Crystal & Symmetry & System & observed & Method & Remark & Mean electron effective mass [m_e] \\
\hline
cubic BP & - & - & electron mass 0.67 m_e (zincblende, 300 K) & DFT (PBE) & - & 0.31 \\
GeHfO$_{8}$Si$_{2}$ & Pmmm, orthorhombic & - & - & r2SCAN meta-GGA & - & 0.59 \\
Al$_{2}$O$_{7}$Zr$_{2}$ & C2/m, monoclinic & under an applied pressure of 8 GPa & - & DFT (PBEsol) & - & 1.00 \\
ordered In$_{0.2}$Ga$_{0.4}$Al$_{0.4}$P & R3m, rhombohedral & - & - & r2SCAN meta-GGA & - & 0.37 \\
ordered CdS$_{0.5}$Se$_{0.5}$ & P3m1, trigonal & (0001) in-plane biaxial strain of -0.5% & - & optB88-vdW & doubtful: the differences between the cells may be largely numerical noise or rounding & 0.08 \\
ordered CdSe$_{0.75}$Te$_{0.25}$ & Cm, monoclinic & - & - & r2SCAN meta-GGA & - & 0.09 \\
AlInS$_{3}$ & Cm, monoclinic & - & - & PBE+D3(BJ) & doubtful & 0.41 \\
KPbCl3 & Pm-3m & - & - & LAK & - & 0.31 \\
h-BN & - & - & - & DFT-LDA & - & 0.44 \\
MgO$_{4}$Sn$_{3}$ & P4mm, tetragonal & - & - & rev-vdW-DF2 & - & 0.49 \\
ordered AlP$_{0.875}$As$_{0.125}$ & Cm, monoclinic & (010) in-plane biaxial strain of +2% & - & DFT (PBE) & doubtful & 0.20 \\
defect chalcopyrite CdGa$_{2}$Se$_{4}$ & I-4, tetragonal & - & electron mass 0.14 m_e (single crystal, 13 K, analysis of measured exciton spectra) & PBE+D3(BJ) & - & 0.14 \\